HSE12 run on ordered NaBr0.5I0.5 (#166), ordered, space group P2/m, 50% unlike pairs finished: theoretical band gap = 4.67 eV
PBEsol+DMFT run on ordered Ta0.5Nb0.5W (#47) finished: theoretical band gap = 0.00 eV
DFT (LDA) run on C16H16N2Te4 (P-1) finished: theoretical band gap = 0.59 eV
rSCAN run on GaRh2Ti (#225) finished: theoretical band gap = 0.00 eV
DFT-HSE06 run on Sn4AlLi3La2 (#115) finished: theoretical band gap = 0.00 eV
DFT-HSE06 run on MnNaKCl6 (#5), 120° spiral spin structure finished: theoretical band gap = 2.56 eV
GW (G₀W₀@PBEsol) run on Li6TaBiO8 (Fmm2), -2% uniaxial strain along [010] finished: theoretical band gap = 4.32 eV
DFT-HSE06 run on TaMo2 (P63/mmc), on the lattice of TaCr2 finished: theoretical band gap = 0.00 eV
SCAN run on Ca3Sr3As4P2 (#189) finished: theoretical band gap = 0.38 eV
RS-DDH run on Zn5PbS5Se (#156) finished: theoretical band gap = 1.65 eV
DFT-HSE06 run on CaCuAs (P4/nmm) finished: theoretical band gap = 0.42 eV
DFT-r2SCAN run on Mg4PdCu3 (P4/mmm) finished: theoretical band gap = 0.00 eV
HSE12s run on SnRuLa3 (#221), at p = 1 GPa finished: theoretical band gap = 0.00 eV
HSE06+D3 run on ordered GaTe0.5Se0.5 (#187), ordered, space group P-6m2, 33% unlike pairs finished: theoretical band gap = 1.04 eV [observed: GaTe0.5Se0.5 (alloy, monoclinic, C2/m): band gap = 1.8 eV (nanostructure, photoluminescence)]
vdW-DF3-opt2 run on niobium dioxide (#61) finished: theoretical band gap = 0.00 eV [observed: NbO2 (I41/a): band gap = 0.88 eV]
HSE06+D3(BJ) run on tungsten dioxide (#160) finished: theoretical band gap = 1.62 eV
DFT-HSE06 run on SmSb2O4Cl (#123) finished: theoretical band gap = 0.00 eV
DFT-PBEsol run on AlFe5Ti6 (#71), at p = 8 GPa finished: theoretical band gap = 0.00 eV
r2SCAN+rVV10 run on C10H8I2N2Pd (#15) finished: theoretical band gap = 1.78 eV
vdW-DF3-opt2 run on Pd4Pt2ZrHf (#123), -0.8% (110) biaxial strain finished: theoretical band gap = 0.00 eV
GFN1-xTB (tight binding) run on ordered Si0.2Ge0.8 (#166), +1% (11-20) biaxial strain (remark: doubtful: the gap is so narrow that the bands may be crossed or inverted) finished: theoretical band gap = 0.03 eV [observed: unstrained Si0.2Ge0.8 (diamond, random alloy, Fd-3m): band gap = 0.85 eV (300 K)]
DFT-HSE06 run on Ag2GeSTe2 (Cmc21), -1.6% uniaxial strain along [100] finished: theoretical band gap = 0.59 eV
DFT-PBEsol run on Pt3ReSc2Si4 (#115), in the unit cell of Y2RePt3Si4 finished: theoretical band gap = 0.00 eV
DFT-HSE06 run on CrRbSe2 (#166), ↑↑↓↓ finished: theoretical band gap = 2.04 eV
DFT-r2SCAN run on Lu3O (#193), in the unit cell of Sc3O finished: theoretical band gap = 0.00 eV
DFT-HSE06 run on Fe2YLaCSi2 (#8) finished: theoretical band gap = 0.00 eV
DFT-PBEsol run on ScMg3AlO6 (R3m) finished: theoretical band gap = 3.67 eV
DFT (LDA) run on β-quartz silica, -1.6% [0001] uniaxial strain finished: theoretical band gap = 5.46 eV [observed: unstrained SiO2 (amorphous, fused silica): band gap = 9.0 eV (298 K)]
HSE03 run on Nb4TiC4 (#87), +1% [110] uniaxial strain finished: theoretical band gap = 0.00 eV
HISS run on Ni6AlZr (#123) finished: theoretical band gap = 0.00 eV
DFT-r2SCAN run on Ti2CoS4 (#12) finished: theoretical band gap = 0.00 eV
DFT-HSE06 run on LuCuO3 (Pbcm), +0.75% shear strain between [010] and [001] finished: theoretical band gap = 2.28 eV